Calculated properties

* BaSi₂ [P6/mmm], -1% strain applied along the [112̄0] axis: LDA lowest zone-center optical phonon frequency (negative if imaginary) -82.27 1/cm
* GeO₄Ti [I4̄m2]: AM05 average volume per atom 11 A^3/atom
* W3MoS5Se3 [P3m1], +1.6% uniaxial strain along [11-20], other dimensions held: rVV10 elastic strain energy 3.025 meV/atom, uniaxial stress (tension positive) 3.026 GPa
* MoSTe [Cm]: r2SCAN+D3(BJ) average volume per atom 22 A^3/atom
* Br₄Cs₂Pd [I4/mmm]: r²SCAN lowest zone-center optical phonon frequency (negative if imaginary) 23.50 1/cm, orientationally averaged electronic relative permittivity εr,∞ 2.763, direction-averaged n(0) 1.662
* Ge₂Ta₂TiZr [I4mm]: PBEsol density of electronic states g(E) within roughly 0.2 eV on either side of the Fermi level 0.512 states/eV per atom, G_VRH 56.30 GPa, Young's modulus E in the Hill approximation 151.1 GPa, elastic constant C11 201.1 GPa, elastic constant C12 183.6 GPa, elastic constant C13 86.34 GPa
* GeHg₃Se₄ [C2]: rVV10 lowest zone-center optical phonon frequency (negative if imaginary) 24.08 1/cm
* CV₂ [P3̄m1], +1% strain applied along the [0001] axis: LDA density of electronic states g(E) within roughly 0.2 eV on either side of the Fermi level 0.548 states/eV per atom, ⟨vF⟩ 2.037 10⁵ m/s
* CuO₃Ta [R3̄]: PBEsol average volume per atom 11 A^3/atom
* ordered InP₀.₄Sb₀.₆ [I4̄m2]: HISS average volume per atom 30 A^3/atom
* SSe₂Sr₃ [Immm]: PBEsol (remark: without LO-TO splitting) maximum zone-center phonon frequency (no LO-TO splitting) 202 1/cm
* CrNi₅ [Cmmm]: HSE06 (remark: doubtful) average volume per atom 12 A^3/atom
* C₃NbVW [Cm]: PBEsol electron-phonon resistivity at 300 K 50 uOhm cm
* h-BN [P6₃/mmc], +2.4% strain applied along the [11̄00] axis: GW (G₀W₀@HSE06) computed band-gap energy 6.2 eV [observed: unstrained BN (h-BN, P63/mmc): band gap 6.1 eV]
* P₄Ti₃ [Pnma]: HSE06 average volume per atom 16 A^3/atom
* ClCs₄I₄K [Immm]: MACE-MPA-0 (machine-learned potential) elastic Debye temperature θD 99.21 K
* V3PtN [Pm-3m]: HSE06 E_f -0.9 eV/atom
* PbSnSSe [P2/m], -1.6% biaxial strain in the (010) plane: HSEsol+SOC average volume per atom 25 A^3/atom
* As₂NbSi₂Ti [P4mm]: HSE06 average volume per atom 16 A^3/atom
* Be2Zn3Se5 [R3m]: DD-r2SCANH+SOC computed band-gap energy 3.4 eV
* CaGeSeTe [P2/m]: WC E_f -0.9 eV/atom
* PdTi₄Zn [Cmmm]: PET-OMat-S (machine-learned potential) (remark: without LO-TO splitting) maximum zone-center phonon frequency (no LO-TO splitting) 291 1/cm
* Mg₂S₃TeZn₂ [Amm2], P = 4 GPa: r²SCAN (remark: without LO-TO splitting) maximum zone-center phonon frequency (no LO-TO splitting) 422 1/cm
* O₂Pb [Pnma]: r²SCAN average volume per atom 13 A^3/atom [observed: O2Pb (P42/mnm): volume 13.87 Å³/atom (diffraction)]
* CuIr₂Zn₅ [I4/mmm]: r²SCAN ρph(300 K) in the ab plane 18.54 uOhm cm, e-ph resistivity at room temperature (I ∥ c) 12.78 uOhm cm, electron-phonon coupling constant λ 0.402, mean free path le of conduction electrons at room temperature 7.733 nm
* K2AgSb [Cmcm], -2.25% uniaxial strain along [100], other dimensions held: HSE06 computed Eg^dir 1.939 eV, elastic strain energy 2.300 meV/atom, uniaxial stress (tension positive) -0.927 GPa
* Br₃ClCs₂Pd [Amm2]: SevenNet-0 (machine-learned potential) average volume per atom 43 A^3/atom
* Cu₅NiPt₂ [I4/mmm], -1% isotropic strain within the (100) plane: BEEF-vdW average volume per atom 13 A^3/atom
* Al₂As₄BGa [P3m1]: LDA (remark: without LO-TO splitting) maximum zone-center phonon frequency (no LO-TO splitting) 624 1/cm
* GaIn₂P₃Y₆ [C2/m], +0.5% isotropic strain within the (010) plane: PET-OMat-S (machine-learned potential) average volume per atom 26 A^3/atom
* ordered Hg₀.₂₅Zn₀.₇₅Se [P4̄3m], at the lattice parameters of HgZn₃S₄: B3LYP+SOC lowest zone-center optical phonon frequency (negative if imaginary) 27.32 1/cm
* Ga3AlPAs3 [Pmm2], +1.5% biaxial strain in the (001) plane: optB86b-vdW computed Eg^dir 0.673 eV